First-principles data

At the r2SCAN level, AgCuAl2 (space group P63mc) (on the lattice of IrCuAl2) shows a computed Eg of 0.0 eV.
According to PBEsol, beta-hafnium molybdate (space group C2/c) (-1.5% uniaxial strain along [100]) (remark: without LO-TO splitting) has a highest optical phonon frequency at Γ of 1008 1/cm.
At the PBEsol level, Li2AgPO4 (space group I-42m) shows an electron effective mass of 0.46 m0.
At the PET-MAD-S 1.6 (machine-learned potential) level, TaNi2Al (space group Fm-3m) (+1% biaxial strain in the (001) plane) shows an average volume per atom of 13 Å³ per atom.
At the PBEsol level, AlBN2 (space group Pmn21) (-1% biaxial strain in the (001) plane) (remark: without LO-TO splitting) shows a highest optical phonon frequency at Γ of 1020 1/cm.
According to RPA@r2SCAN, InTi2C (space group R3m) has a formation enthalpy of -0.7 eV/atom.
At the r2SCAN level, Ti3MoGe2 (space group P-3m1) shows a formation enthalpy of -0.5 eV/atom.
According to GFN1-xTB (tight binding), InGaAlAs3 (space group P3m1) has a VRH shear modulus G of 17.48 GPa, a Young's modulus E in the Hill approximation of 47.83 GPa, an elastic constant C11 of 92.26 GPa, an elastic constant C12 of 45.73 GPa, an elastic constant C13 of 42.60 GPa and an elastic constant C33 of 96.84 GPa.
At the r2SCAN level, HfFeIrZn (space group F-43m) (remark: doubtful: the run may have ended in a false, metastable or unconverged electronic or spin state; without LO-TO splitting) shows a highest optical phonon frequency at Γ of 207 1/cm.
According to PBEsol, CaAuAl4Ge2 (space group R-3m) has a DOS within ~0.2 eV of EF of 0.166 states/eV per atom, a VRH shear modulus G of 44.27 GPa, a Young's modulus E in the Hill approximation of 110.5 GPa, an elastic constant C11 of 149.6 GPa, an elastic constant C12 of 49.80 GPa and an elastic constant C13 of 38.04 GPa.
According to HSE06+D3, GaSeF (space group R3m) (at 6 GPa) has an average volume per atom of 19 Å³ per atom.
According to DD-RSH-CAM+SOC, Sr2LaTaO6 (space group R-3) has a computed Eg of 6.5 eV.
At the r2SCAN level, Sc2SnN (space group Immm) (remark: without LO-TO splitting) shows a highest optical phonon frequency at Γ of 530 1/cm.
According to r2SCAN+D3(BJ)-ATM, MgHfSiO5 (space group C2/c) has a mean clamped-ion dielectric constant of 3.101 and a n_avg (long-wavelength limit, mean over directions) of 1.761.
According to HSE06, NiAs-type TiSe (space group P63/mmc) (-1% biaxial strain in the (11-20) plane) has a DOS within ~0.2 eV of EF of 0.319 states/eV per atom, an average band velocity magnitude at EF of 2.989 10⁵ m/s, an energy relative to the unstrained structure of 1.071 meV/atom and a half-trace of the in-plane stress tensor (compression negative) of -1.609 GPa.
According to SCAN+rVV10, moganite (silicon dioxide) (space group C2/c) (+0.5% biaxial strain in the (010) plane) has a computed smallest direct gap of 6.685 eV. When unstrained SiO2 (P42/mnm) is measured, the optical gap is 8.75 eV (single crystal, 290 K, optical absorption threshold).
At the MACE-MPA-0 (machine-learned potential) level, Li2GaAlO4 (space group I-4) shows a bulk modulus B0 of 88 GPa.
At the r2SCAN+D3(BJ) level, Ca3MgO4 (space group Cmmm) (-0.8% uniaxial strain along [001]) shows a static εr of 16. When Ca3MgO4 (alloy, Fm-3m) is measured, the static permittivity is 10 (film, 15 nm, capacitance-voltage).
At the r2SCAN level, MoPt2Ag (space group P4/mmm) shows an average volume per atom of 16 Å³ per atom.
According to r2SCAN, titanium disilicide (space group Cmcm) (on the lattice of ZrSi2) has an average nearest-neighbor distance of 2.587 Å and a ⟨d⟩ from the Ti site to its 10 NNs of 2.815 Å.
At the LDA level, Ge3SeTe2 (space group P3m1) (-1.2% biaxial strain in the (0001) plane) shows a wavenumber of the lowest-lying optical phonon at the Brillouin zone centre (negative if imaginary) of 63.79 1/cm.
According to r2SCAN+D3(BJ)-ATM, Rh4As4Se3S (space group Cm) has an average volume per atom of 18 Å³ per atom.
According to PBEsol, VAu (space group P4/nmm) has a DOS within ~0.2 eV of EF of 1.172 states/eV per atom, an average band velocity magnitude at EF of 2.401 10⁵ m/s, a spin polarization near EF of 10.64 %, a VRH shear modulus G of 43.49 GPa, a Young's modulus E in the Hill approximation of 121.3 GPa and an elastic constant C11 of 217.3 GPa.
According to PBEsol, lead metaniobate (space group C2/m) (-1.5% biaxial strain in the (001) plane) (remark: without LO-TO splitting) has a highest optical phonon frequency at Γ of 819 1/cm.
According to r2SCAN, MgZn3SeTe3 (space group Pmm2) (remark: without LO-TO splitting) has a highest optical phonon frequency at Γ of 278 1/cm.
According to RPA@r2SCAN, HfTiB4 (space group P6/mmm) has a formation enthalpy of -1.0 eV/atom.
According to PBEsol, RbMgH2F (space group P4/mmm) (+2.25% uniaxial strain along [110]) has an energy relative to the unstrained structure of 1.453 meV/atom and a uniaxial stress (tension positive) of 1.747 GPa.
At the rMS-RPBEl level, TaAu (space group Pmmn) shows an average volume per atom of 17 Å³ per atom.
According to HSE06, MgTlO6Cl (space group P312) has a VRH shear modulus G of 40.56 GPa, a Young's modulus E in the Hill approximation of 110.9 GPa, an elastic constant C11 of 263.3 GPa, an elastic constant C12 of 123.5 GPa, an elastic constant C13 of 70.20 GPa and an elastic constant C33 of 213.4 GPa.
According to r2SCAN, Y2In2S (space group R-3m) (+1% biaxial strain in the (0001) plane) has an a-axis length of 3.777 Å, a lattice constant c of 32.65 Å, a ρ_calc of 5.426 g/cm^3, an average nearest-neighbor distance of 2.753 Å, a shortest center-to-vertex distance in the Y coordination polyhedron of 2.715 Å and a largest Y–ligand distance in the first coordination shell of 2.715 Å.
According to r2SCAN, Be2SnGeP4 (space group I-4) has a reciprocal of the direction-averaged inverse hole effective mass of 0.253 m0.
According to r2SCAN, SrCa3Sn2O8 (space group Pm) has an average volume per atom of 13 Å³ per atom.